DFT results

crystal, space group, case, theory, remark, result, measured
TiSn₃O₈, Immm, -, DFT-HSE06, -, harmonic mean of the directional hole effective masses 1.514 m₀; mixing enthalpy with respect to P42/mnm SnO₂ and P42/mnm TiO₂ 24.59 meV/atom, -
Cr₄GeSe₈, R3̄m, "Pb_Cr (site 2 of 2), site fraction 1/8", DFT-r2SCAN, -, "lattice parameter a 7.369 Å; c lattice constant 18.79 Å; doped-site bond distance d_avg, averaged over the 6 nearest neighbours 2.786 Å; lattice volume change on a per-atom basis 3.130 %", -
Nb3Ge2, P4/mbm, "(100) surface, 13.6 Å film", HSE03, -, theoretical band-gap energy 0.00 eV, -
MoPt₂Si₃, Pmc2₁, "In_Si (next to 1 Mo, 5 Pt and 2 Si), site fraction 1/12", DFT-HSE06, -, energy of substitution 1.17 eV, -
geikielite (MgTiO₃), -, "Mn_Mg, site fraction 1/8", rMS-RPBEl, -, M_tot per cell 5 μ_B; largest atomic spin magnetic moment 4.412 μ_B, -
In7GaTe2Se6, P3m1, -, GAM, -, theoretical widest DOS gap near the Fermi level E_F 0.454 eV; theoretical HOMO-LUMO gap 0.454 eV, -
Ni2HfGe2, P4/nmm, "(100) surface, 7.5 Å film", r2SCAN-L, -, WF 4.27 eV, -
MgRh₂Bi₄, R3̄m, "Pb_Mg, site fraction 1/4", DFT-HSE06, -, energy of substitution 0.93 eV, -
Ni2ZnAl2, P-3m1, "neutral Ni vacancy, 30-atom cell", SCAN+rVV10, -, average DOS within approximately ±0.4 eV of the Fermi level 0.404 states/eV per atom, -
GaSnTe, R3̄m, "sheet, 2-layer-thick film", vdW-DF3-opt1, doubtful, WF 4.54 eV, -
H₆NC₂OCl, P2₁/m, "As_C (next to 3 H), site fraction 1/8", HSE06+D3, -, theoretical widest DOS gap near the Fermi level E_F 3.429 eV; theoretical HOMO-LUMO gap 2.006 eV; M_tot per cell 1 μ_B; largest atomic spin magnetic moment 0.283 μ_B, -
ZrPdSn, Pnma, "(001) face, film 11.8 angstroms in thickness", DFT-HSE06, doubtful: it includes the strain energy of another functional's geometry, surface energy per unit area 1.61 J/m^2, -
Tl2PdBr4, P4/mmm, "neutral Br vacancy, 28-atom cell, from the pure elements", DFT-PBEsol, -, E_form 2.14 eV, -
TiTe2, P63mc, "sheet, 2 layers", rVV10, -, average DOS within approximately ±0.2 eV of the Fermi level 0.503 states/eV per atom, -
Sr2In3Bi2, C2/m, "(100) surface, 11.2 Å film", DFT-r2SCAN, -, average DOS within approximately ±0.2 eV of the Fermi level 0.440 states/eV per atom, -
TiNiAl2, P4/mmm, "(110) surface, 10.0 Å film", DFT-r2SCAN, -, theoretical band-gap energy 0.00 eV, -
Zr₂RuGe₂, P4/mbm, "Vac_Zr⁰, supercell of 30 atoms", DFT-PBEsol, -, average DOS within approximately ±0.4 eV of the Fermi level 0.520 states/eV per atom, -
TiO, P-62m, "In substituting for Ti (6-fold site), 1 in 18", SevenNet-l3i5 (machine-learned potential), -, energy of substitution 4.41 eV, -
CuAlSe₂, P4₂/m, "Cd_Cu, site fraction 1/8", HLE16, -, M_tot per cell 0.996 μ_B; largest atomic spin magnetic moment 0.315 μ_B, -
UNi₂As₂, P4/nmm, -, DFT-r2SCAN, -, theoretical band-gap energy 0.00 eV, -
MgScNi, P4/mmm, -, DFT (LDA), doubtful: it includes the strain energy of another functional's geometry, formation energy from the elements -0.20 eV/atom, -
Mn₂Ga₂Se₅, P3̄m1, "sheet, 2-layer-thick film", DFT-r2SCAN, not the ground state, total magnetic moment per atom 1.11 Bohr magnetons per atom, -
In₄Al₃P₄As₃, P1, "P_Al⁰ (next to 4 P), relative to the pure elements, supercell of 28 atoms", DFT-HSE06, -, E_form 3.36 eV, -
VNi3, -, "(10-10) film, about 8 Å thick, with Pd for the outermost Ni", DFT-HSE06, -, WF 5.01 eV, -
NbSe2, P63/mmc, "S substituting for Se (site 2 of 2), 1 in 32", DFT (LDA), "doubtful: the cells may differ in a second way, such as a distortion that only some of them made, so their differences needn't come from the stated change", average DOS within approximately ±0.4 eV of the Fermi level 0.615 states/eV per atom, -
scheelite-type ScVO4, I41/a, "Na substituting for Sc, 1 in 4", evGW0@r2SCAN, -, theoretical widest DOS gap near the Fermi level E_F 2.304 eV; theoretical HOMO-LUMO gap 1.567 eV, "undoped ScVO4 (I41/amd): optical gap = 3.49 eV (77 K, lowest band of the luminescence excitation spectrum)"
Sc₃Ru₂Ga, P4/mmm, -, rev-vdW-DF2, -, average DOS within approximately ±0.4 eV of the Fermi level 0.504 states/eV per atom, -
Ca₃Zn₂Ga₉, C2/m, "Hg_Ga (12-fold site), site fraction 1/18", DFT-PBEsol, -, average DOS within approximately ±0.4 eV of the Fermi level 0.329 states/eV per atom, -
InTeS, Cmcm, "(110) face, film 11.3 angstroms in thickness", DFT-HSE06, -, theoretical band-gap energy 0.00 eV, -
Sc₂Hf₃ZrZn₆, I4mm, -, DFT-r2SCAN, -, calculated density 8.528 g/cm3; mean NN distance 2.846 Å; lattice parameter a 4.657 Å; c lattice constant 19.91 Å; mean interatomic distance between zirconium and its 8 nearest neighbouring atoms 2.870 Å; mean interatomic distance between hafnium and its 8 nearest neighbouring atoms 2.855 Å, -
Ga₂AlN₂As, Pm, "Asᵢ⁰, supercell of 24 atoms", DFT-r2SCAN, -, maximum change in position of a host atom 1.792 Å, -
CsFe2Se3, Cmcm, "(110) surface, 22.1 Å film", DFT-PBEsol, -, average DOS within approximately ±0.2 eV of the Fermi level 0.553 states/eV per atom; DOS spin polarization near E_F -26.05 %; largest atomic spin magnetic moment 0.926 μ_B, -